Nb11Os [Immm]
functional: r2SCAN meta-GGA
ρ: 9.553 g cm⁻³
mean NN distance: 2.801 angstrom
a-axis lattice constant: 4.641 angstrom
b-axis length: 6.566 angstrom
unit cell dimension c: 13.83 angstrom
mean distance d_avg of the 8 nearest atoms from the Os site: 2.799 angstrom

CuAuIn2Te4 [I-4]
functional: N12
volume: 31 Å³ per atom

CaGeIn4Se8 [R3m]
functional: DFT (PBEsol)
c33: 51.80 GPa
c44: 6.89 GPa
Poisson's ratio from the Hill-averaged bulk and shear moduli: 0.431
polycrystalline longitudinal elastic wave velocity v_l: 3.385 km s⁻¹
polycrystalline shear wave velocity: 1.181 km s⁻¹
Debye characteristic temperature from elastic data: 132.8 K

Ta2NbC3 [P4/nmm]
functional: BEEF-vdW
electronic density of states near the Fermi level (within about 0.4 eV): 0.319 states/eV per atom

δ-AuSn [P63/mmc]
functional: WC
wavenumber of the lowest-lying optical phonon at the Brillouin zone centre (negative if imaginary): 53.07 cm⁻¹

Rb4AgH5 [R-3m]
functional: r2SCAN-L
electron effective mass m*: 0.55 m_e

TiAuGa [F-43m]
functional: DFT (PBEsol)
electron effective mass m*: 0.69 m_e

Ba2Bi2O2S3 [C2/m], -0.75% biaxial strain in the (100) plane
functional: r2SCAN meta-GGA
strain energy: 0.656 meV per atom
average in-plane stress (tensile positive): -0.567 GPa

ordered AlP0.625Sb0.375 [Pm], +0.75% biaxial strain in the (010) plane
functional: DFT (PBEsol)
remark: without LO-TO splitting
highest phonon wavenumber at q = 0 (without LO–TO splitting): 433 cm⁻¹

Ti6HfTa2In3 [Cmmm]
functional: r2SCAN meta-GGA
volume: 19 Å³ per atom

PtNiSi2 [Pmc2_1]
functional: DFT (PBEsol)
electronic density of states near the Fermi level (within about 0.2 eV): 0.231 states/eV per atom

ordered AlP0.75As0.25 [P-4m2]
functional: DD-RSH-CAM
calculated E_g: 2.2 eV

MgCd2C3N6 [C2/m]
functional: PET-OMAD-S (machine-learned potential)
enthalpy of formation: -0.2 eV per atom

MgCdZn4Te6 [Pmm2]
functional: AK13
calculated E_g: 2.3 eV

MnPdPt2O6 [Cmmm]
functional: HISS
remark: not the ground state
maximum spin magnetic moment on a single atom: 4.518 Bohr magnetons
formation energy referenced to the Cmmm phases of MnPt3O6 and MnPd3O6: -80.22 meV per atom

AuAg5 [P4/mmm]
functional: PET-OMAD-S (machine-learned potential)
volume: 17 Å³ per atom

B19 TiAu [Pmma], -3% biaxial strain in the (100) plane
functional: DFT-LDA
electronic density of states near the Fermi level (within about 0.2 eV): 1.176 states/eV per atom
mean Fermi velocity ⟨v_F⟩: 2.758 10⁵ m/s
maximum spin magnetic moment on a single atom: 0.000 Bohr magnetons
strain energy: 30.34 meV per atom
average in-plane stress (tensile positive): -10.72 GPa
lab value: TiAu (Pmma): ordered moment = 0.15 μB (for Ti, at 2 K, by neutron diffraction, on a polycrystal)

Zn2Hg4TeSe5 [Cm]
functional: M06-HF
calculated E_g: 5.6 eV

ordered Hf0.5Zr0.5O2 [P-42_1m], on the lattice of HfTiO4
functional: r2SCAN meta-GGA
mean NN distance: 2.018 angstrom
mean distance d_avg of the 6 nearest atoms from the Zr site: 2.034 angstrom

ZrPdNiGa [F-43m]
functional: r2SCAN+rVV10
volume: 15 Å³ per atom

delafossite CuAlO2 [R-3m], +0.8% uniaxial strain along [11-20]
functional: DFT (PBEsol)
low-frequency dielectric constant: 10
lab value: unstrained CuAlO2 (R-3m): static permittivity = 5.5 (single crystal, along c, polarized infrared reflectance)

Ge5SSeTe3 [Cm]
functional: DFT (PBEsol)
enthalpy of formation: -0.2 eV per atom

TaTi2Ni6Al3 [Immm]
functional: DFT (PBEsol)
polycrystalline longitudinal elastic wave velocity v_l: 5.830 km s⁻¹
polycrystalline shear wave velocity: 2.722 km s⁻¹
Debye characteristic temperature from elastic data: 392.2 K

FeRu2Al [R-3m]
functional: r2SCAN meta-GGA
volume: 13 Å³ per atom

Y3LiAl2 [P4/mmm]
functional: PET-MAD-S 1.6 (machine-learned potential)
c44: 41.10 GPa
Poisson's ratio from the Hill-averaged bulk and shear moduli: 0.212
polycrystalline longitudinal elastic wave velocity v_l: 4.748 km s⁻¹
polycrystalline shear wave velocity: 2.869 km s⁻¹
Debye characteristic temperature from elastic data: 325.7 K

AgCuAl6 [Fm-3m]
functional: PET-OMAD-S (machine-learned potential)
wavenumber of the lowest-lying optical phonon at the Brillouin zone centre (negative if imaginary): 74.63 cm⁻¹

CaGeF6 [Fm-3m]
functional: GLLB-SC
remark: doubtful
directionally averaged hole effective mass (harmonic mean): 3.113 m_e

anti-Ruddlesden-Popper Ca4Sb2O
functional: DFT-LDA
volume: 24 Å³ per atom
lab value: volume = 25.53 Å³/atom (diffraction)

Ga5As2Sb3 [Imm2], on the lattice of Al5As2Sb3
functional: r2SCAN meta-GGA
remark: without LO-TO splitting
highest phonon wavenumber at q = 0 (without LO–TO splitting): 250 cm⁻¹

In2SnS [I-42d], +0.75% uniaxial strain along [110]
functional: r2SCAN meta-GGA
average lateral strain: -0.215 %

BiAsSe3 [R3m]
functional: TASK
directionally averaged hole effective mass (harmonic mean): 0.489 m_e

MgZn2SSe2 [I-4m2], +1% biaxial strain in the (100) plane
functional: r2SCAN meta-GGA
volume: 23 Å³ per atom